First-principles data

BaB2GeO6 (R-3), uniaxial strain ε = +1.5% along [0001] by LDA -> calculated E_g^dir 4.467 eV
wurtzite gallium nitride by r²SCAN -> cell volume per atom 11 A^3/atom; vs experimental value: volume 11.52 Å³/atom (diffraction)
Mg4SiGe3N8 (P1) by PET-MAD-S 1.6 (machine-learned potential) -> bulk elastic modulus 162 GPa
Ca4B2O6BrCl (P3m1) by MACE-MPA-0+D3(BJ) (machine-learned potential) -> lowest zone-center optical phonon frequency (negative if imaginary) -121.0 1/cm
Ti2InC (R3m) by vdW-DF2 -> cell volume per atom 16 A^3/atom
RbSnP (R3m) by GGA-PBEsol -> lowest zone-center optical phonon frequency (negative if imaginary) 63.26 1/cm
ZrVI6 (P-31m) by LDA (remark: not the ground state) -> largest on-site spin moment 2.025 μ_B, isotropic shear modulus μ (Hill approximation) 9.12 GPa, Young's modulus E in the Hill approximation 22.76 GPa, C11 24.83 GPa, C12 7.15 GPa, C13 6.50 GPa
AgSnGaF6 (P312), biaxially strained by -3% in the (11-20) plane by LDA -> cell volume per atom 14 A^3/atom
ZnRh2In (Fm-3m) by GGA-PBEsol -> N(E) within ~0.2 eV of E_F 0.320 states/eV per atom, average Fermi velocity 6.724 10⁵ m/s
Mg2La2Ag3AuAl2 (C2) by r²SCAN -> lowest zone-center optical phonon frequency (negative if imaginary) 52.03 1/cm
TiIrGe (P-6m2), uniaxial strain ε = -1.5% along [0001] by r²SCAN -> mean ε_trans 0.196 %
Al2SSe2 (Imm2) by r²SCAN -> m_e* 0.38 m₀